{"formula": "NiPt", "sg": "Pmmn, orthorhombic", "observed": "NiPt (P4/mmm): formation enthalpy -19 kJ/mol, or -0.096 eV/atom (298 K, calorimetry)", "xc": "r²SCAN", "remark": "doubtful: it includes the strain energy of another functional's geometry", "ΔHf [eV/atom]": -0.07}